Simulation summary

## KScTi2O6 [Amm2]
DFT (PBEsol) results
atomic volume: 11.7 A^3/atom

## copper(II) pyroarsenate [C2], -2% equibiaxial strain in (100)
SevenNet-l3i5 (machine-learned potential) results
remark: not the ground state
atomic volume: 12.9 A^3/atom
measured: unstrained Cu2As2O7 (C2/c): volume 12.40 Å³/atom (293 K, diffraction)

## Re2S3Se [P3m1]
optB86b-vdW results
D(E) averaged from about 0.2 eV below to about 0.2 eV above E_F: 0.775 states/eV per atom

## barium metavanadate [C222]
PBE+U results
atomic volume: 16.6 A^3/atom

## Pb2HfTiO6 [Pmm2], +0.75% uniaxial strain along [010]
MACE-MPA-0 (machine-learned potential) results
ΔE vs. the undeformed cell: 0.413 meV/atom
uniaxial normal stress (compression negative): 1.269 GPa

## β-Si3N4 [P63/m], started as P63
DFT (PBEsol) results
remark: without LO-TO splitting
maximum zone-center phonon frequency (no LO-TO splitting): 1043 1/cm
measured: highest zone-centre phonon 1047 cm⁻¹ (Raman)

## SnSiO4 [P2]
SevenNet-l3i5 (machine-learned potential) results
remark: without LO-TO splitting
maximum zone-center phonon frequency (no LO-TO splitting): 1024 1/cm

## Fe2Co3Ni [Cm], +2.25% equibiaxial strain in (100)
DFT (PBE) results
atomic volume: 11.6 A^3/atom